PET-OMat-S (machine-learned potential) gives Fe2Co3Cu3 [P4mm] a c44 of 109.2 GPa and a Voigt-Reuss-Hill Poisson ratio ν_VRH of 0.307.
PBEsol gives In3AlO6 [R3] a c44 of 71.54 GPa, a Voigt-Reuss-Hill Poisson ratio ν_VRH of 0.311, a polycrystalline longitudinal elastic wave velocity vl of 6.459 km/s, a transverse elastic wave velocity in the polycrystal of 3.380 km/s and a Debye temperature from elastic wave velocities of 498.1 K.
MACE-MPA-0 (machine-learned potential) predicts that VFe2Co [P4/mmm] has a c44 of 104.6 GPa.
PBEsol gives tetragonal calcium tungstate a c44 of 29.32 GPa, a Voigt-Reuss-Hill Poisson ratio ν_VRH of 0.325, a polycrystalline longitudinal elastic wave velocity vl of 4.475 km/s, a transverse elastic wave velocity in the polycrystal of 2.279 km/s and a Debye temperature from elastic wave velocities of 325.1 K. Experiment gives it a C44 of 35.2 GPa (1.5 K, ultrasound velocities), a Poisson's ratio of 0.31 (tetragonal, 293 K, Hill average of single-crystal elastic constants), a longitudinal speed of sound of 4.697 km/s (tetragonal, 293 K, Hill average of single-crystal elastic constants), a transverse speed of sound of 2.472 km/s (tetragonal, 293 K, Hill average of measured adiabatic single-crystal elastic constants) and a Debye temperature of 349.5 K (tetragonal, 293 K, from elastic constants, Hill average of measured adiabatic single-crystal elastic constants).
MACE-MPA-0 (machine-learned potential) predicts that platinum dibismuthide [I4/mmm] has a c44 of 5.66 GPa, a Voigt-Reuss-Hill Poisson ratio ν_VRH of 0.405, a polycrystalline longitudinal elastic wave velocity vl of 2.027 km/s, a transverse elastic wave velocity in the polycrystal of 0.811 km/s and a Debye temperature from elastic wave velocities of 92.52 K. Experimentally, PtBi2 (cubic beta phase, Pa-3) has a Debye temperature of 199 K (single crystal, calorimetric, relaxation calorimetry).
PET-OMat-S (machine-learned potential) predicts that HfSiC2 [P3m1] has a c44 of 13.13 GPa.
MACE-MPA-0 (machine-learned potential) gives InGaO3 [R3m] a c44 of 78.58 GPa, a Voigt-Reuss-Hill Poisson ratio ν_VRH of 0.315, a polycrystalline longitudinal elastic wave velocity vl of 6.203 km/s, a transverse elastic wave velocity in the polycrystal of 3.224 km/s and a Debye temperature from elastic wave velocities of 469.1 K.
PBE predicts that K2NiO2 [I4/mmm] has a c44 of 11.60 GPa, a largest local spin magnetic moment μ_spin of 1.186 μB, a Voigt-Reuss-Hill Poisson ratio ν_VRH of 0.276, a polycrystalline longitudinal elastic wave velocity vl of 4.165 km/s, a transverse elastic wave velocity in the polycrystal of 2.318 km/s and a Debye temperature from elastic wave velocities of 280.1 K.
PET-OMat-S (machine-learned potential) predicts that AuAg6 [R-3] has a c44 of 18.70 GPa.
PET-OMAD-S (machine-learned potential) predicts that CdZnSSe [P3m1] has a c44 of 19.01 GPa.
SevenNet-l3i5 (machine-learned potential) gives Sc3In2N5 [I4/mmm] a c44 of 108.9 GPa, a Voigt-Reuss-Hill Poisson ratio ν_VRH of 0.262, a polycrystalline longitudinal elastic wave velocity vl of 7.510 km/s, a transverse elastic wave velocity in the polycrystal of 4.267 km/s and a Debye temperature from elastic wave velocities of 614.1 K.
MACE-MPA-0+D3(BJ) (machine-learned potential) gives MnBi2Se2Te2 [R-3m] a c44 of 24.97 GPa.
PET-OMat-S (machine-learned potential) gives Co2NiAg [P3m1] a c44 of 41.15 GPa.
PBE+D3(BJ) predicts that InGaSeTe [R3m] (remark: doubtful) has a c44 of 12.33 GPa and a Voigt-Reuss-Hill Poisson ratio ν_VRH of 0.242.
PET-MAD-S 1.6 (machine-learned potential) gives WGeSi [I4mm] a c44 of 152.2 GPa.
r2SCAN predicts that KYCdN2 [P-4m2] has a c44 of 5.63 GPa and a Voigt-Reuss-Hill Poisson ratio ν_VRH of 0.297.
PET-OMat-S (machine-learned potential) predicts that Nb6CN2 [P-31m] has a c44 of 115.2 GPa, a Γ-point frequency of the computational cell's topmost phonon branch of 628.3 cm⁻¹, a Voigt-Reuss-Hill Poisson ratio ν_VRH of 0.317, a polycrystalline longitudinal elastic wave velocity vl of 6.761 km/s, a transverse elastic wave velocity in the polycrystal of 3.498 km/s and a Debye temperature from elastic wave velocities of 484.1 K.
PET-OMat-S (machine-learned potential) gives KMo2AgC2 [P-6m2] a c44 of 37.64 GPa.
SevenNet-l3i5 (machine-learned potential) gives WMoCo6 [P-6m2] a c44 of 67.59 GPa and a Voigt-Reuss-Hill Poisson ratio ν_VRH of 0.349.
MACE-MPA-0 (machine-learned potential) gives HgCdTe2 [I-42d] a c44 of 19.27 GPa, a Voigt-Reuss-Hill Poisson ratio ν_VRH of 0.333, a polycrystalline longitudinal elastic wave velocity vl of 2.865 km/s, a transverse elastic wave velocity in the polycrystal of 1.433 km/s and a Debye temperature from elastic wave velocities of 143.8 K.
PET-MAD-S 1.6 (machine-learned potential) gives Hf3ZrNb4N8 [P-6m2] a c44 of 164.0 GPa, a Γ-point frequency of the computational cell's topmost phonon branch of 665.7 cm⁻¹, a mixing energy relative to HfNbN2 and ZrNbN2 in the P-6m2 structure of -0.815 meV per atom, a Voigt-Reuss-Hill Poisson ratio ν_VRH of 0.198, a polycrystalline longitudinal elastic wave velocity vl of 6.788 km/s and a transverse elastic wave velocity in the polycrystal of 4.165 km/s.
PET-OMat-S (machine-learned potential) predicts that TiSi2TaC4 [P3m1] has a c44 of 40.04 GPa.
PET-OMat-S (machine-learned potential) gives Fe2NiO3 [I4/mmm] a c44 of 55.49 GPa.
rigid-ion Morse (force field) gives Ba2SrZrTi2O9 [P-3m1] a c44 of 80.36 GPa, a Γ-point frequency of the computational cell's topmost phonon branch of 839.5 cm⁻¹, a Voigt-Reuss-Hill Poisson ratio ν_VRH of 0.273, a polycrystalline longitudinal elastic wave velocity vl of 7.026 km/s, a transverse elastic wave velocity in the polycrystal of 3.928 km/s and a Debye temperature from elastic wave velocities of 550.8 K.
PET-OMat-S (machine-learned potential) predicts that RhCo [P-6m2] has a c44 of 90.45 GPa.
MACE-MPA-0+D3(BJ) (machine-learned potential) gives Li4InGa3Se8 [R3m] a c44 of 11.16 GPa, a Γ-point frequency of the computational cell's topmost phonon branch of 440.6 cm⁻¹, a mixing energy relative to LiInSe2 and LiGaSe2 in the R3m structure of 0.508 meV per atom, a Voigt-Reuss-Hill Poisson ratio ν_VRH of 0.334, a polycrystalline longitudinal elastic wave velocity vl of 3.588 km/s and a transverse elastic wave velocity in the polycrystal of 1.793 km/s.
PET-OMat-S (machine-learned potential) gives Na3I2Br [P-6m2] a c44 of 4.53 GPa, a Voigt-Reuss-Hill Poisson ratio ν_VRH of 0.311, a polycrystalline longitudinal elastic wave velocity vl of 2.724 km/s, a transverse elastic wave velocity in the polycrystal of 1.427 km/s and a Debye temperature from elastic wave velocities of 148.6 K.
MACE-MPA-0+D3(BJ) (machine-learned potential) gives K2Sn2AsSb [P3m1] a c44 of 17.98 GPa, a Voigt-Reuss-Hill Poisson ratio ν_VRH of 0.277, a polycrystalline longitudinal elastic wave velocity vl of 3.397 km/s, a transverse elastic wave velocity in the polycrystal of 1.887 km/s and a Debye temperature from elastic wave velocities of 197.6 K.
PET-OMAD-S+D3(BJ) (machine-learned potential) gives YAgSe2 [P3m1] a c44 of 8.60 GPa.
SevenNet-l3i5+D3(BJ) (machine-learned potential) gives CuAlNCl [P3m1] a c44 of 28.23 GPa, a Voigt-Reuss-Hill Poisson ratio ν_VRH of 0.338, a polycrystalline longitudinal elastic wave velocity vl of 6.697 km/s, a transverse elastic wave velocity in the polycrystal of 3.316 km/s and a Debye temperature from elastic wave velocities of 463.5 K.
PET-OMat-S (machine-learned potential) predicts that Al4As3P [P6_3mc] has a c44 of 35.87 GPa, a Γ-point frequency of the computational cell's topmost phonon branch of 399.3 cm⁻¹ and a mixing energy relative to AlAs and AlP in the P63mc structure of 2.497 meV per atom.
PBEsol gives magnesium orthogermanate [I-42d] a c44 of 59.86 GPa and a Voigt-Reuss-Hill Poisson ratio ν_VRH of 0.294.